Calculated properties

According to DFT (LDA), Bi2Te3 [C2/m] has a volume of 34 Å³ per atom. Experimentally, Bi2Te3 (R-3m) has a volume of 33.95 Å³/atom (diffraction). At the HSE06@PBE level, a sheet of GaSe shows an electron affinity of 3.6 eV. At the DFT (r2SCAN) level, a Fe2CoNi(1 0 0) slab [Imm2] (3.7 Å thick) shows a magnetic moment of 2.2 μB per atom. At the PBE+D3 level, Si substituting for N in a sheet of BN (1 in 16) (remark: doubtful) shows an electron affinity of 4.4 eV. According to PET-MAD-S 1.6 (machine-learned potential), ZrTi4N5 [Immm] has a volume of 10 Å³ per atom. According to PET-MAD-S 1.6+D3(BJ) (machine-learned potential), a freestanding sheet of WMoSe4 [Pmma] (2 ML) has a cleavage energy of 0.5 J/m². According to DFT (r2SCAN), Cs3KP2O6F2 [Pmn2_1] has an energy of mixing from K2PO3F and Cs2PO3F in the Pnma structure of 5.046 meV/atom. According to DFT (LDA), a CaC2(0 0 1) slab [Cmcm] (9.5 Å thick) has a surface energy of 1.7 J/m².